Task: estimate the GGA-PBE result for Au2GaAlS4 in I-4 (at 1.5 GPa).
Answer: theoretical energy band gap 0.4 eV

As measured, TaN (P-6m2) has a bulk modulus of 369 GPa (powder, synchrotron XRD in a diamond anvil cell to 41 GPa).
Task: estimate the DFT-LDA result for TaN in P63mc.
Answer: compression modulus 276 GPa

Q: What does GGA-PBE give for a sheet of TaSnS4 (remark: doubtful: it includes the strain energy of another functional's geometry)?
A: The E_f is -0.7 eV atom⁻¹.

Experimentally, unstrained TlBr (Pm-3m) has a smallest direct gap of 3.05 eV (optical).
Task: estimate the GGA-PBE result for B2 TlBr (cell parameters taken from TlCl).
Answer: theoretical Eg (direct) 1.681 eV

Q: What does r²SCAN give for ordered Sc0.8In0.2N in No. 166 (biaxially strained by -1.6% in the (0001) plane)?
A: The theoretical energy band gap is 0.7 eV.

Task: estimate the PW91 result for PtPdSi2 in No. 11 (remark: doubtful: it includes the strain energy of another functional's geometry).
Answer: E_f -0.6 eV atom⁻¹

Q: What does PW91 give for ordered Ge0.25Sn0.75O2 in No. 47 (remark: doubtful: the gap is so narrow that the bands may be inverted)?
A: The hole eff. mass (directional harmonic avg.) is 1.608 m0.

Experiment gives Y2GeO5 (C2/c) b = 6.829 Å (300 K, powder XRD, on the paper's own axes). Experiment gives unstrained Y2GeO5 (phase not stated) a density of 4.83 g/cm³.
Task: estimate the GGA-PBE result for Y2GeO5 in C2/c (-0.8% biaxial strain in the (001) plane).
Answer: cell length a 14.81 Å, lattice constant b 6.865 Å, unit-cell edge length c 10.68 Å, density 4.732 g/cm³, ⟨dNN⟩ 1.930 Å and min. Ge–1NN distance 1.757 Å

When CsPbI3 (Pnma) is measured, the formation enthalpy is -538.9 kJ/mol (solution calorimetry in DMSO).
Q: What does PET-MAD-S 1.6 (machine-learned potential) give for α-CsPbI3 in Pm-3m?
A: The E_f is -1.3 eV atom⁻¹.

Task: estimate the GGA-PBEsol result for PdSb4 in No. 68.
Answer: lowest Γ-point phonon frequency excluding acoustic modes (imaginary reported as negative) 26.60 cm⁻¹

Measurements on Ni (Fm-3m) find a saturation moment per atom of 0.606 μB (fcc, 0 K).
Q: What does DFT-LDA give for γ-Ni?
A: The net magnetization is 0.6 μB/atom.

Q: What does DFT-LDA give for Mn2CuAl in No. 47 (sheared by +2.25% between the [010] and [100] axes)?
A: The density of states N(E) averaged over approximately EF ± 0.2 eV is 0.941 states/eV per atom, the avg. Fermi velocity vF is 2.594 10⁵ m/s, the near-EF spin polarization is 15.16 %, the largest on-site spin moment is 2.206 μB, the strain-induced change in total energy is 2.695 meV per atom and the shear stress is 3.279 GPa.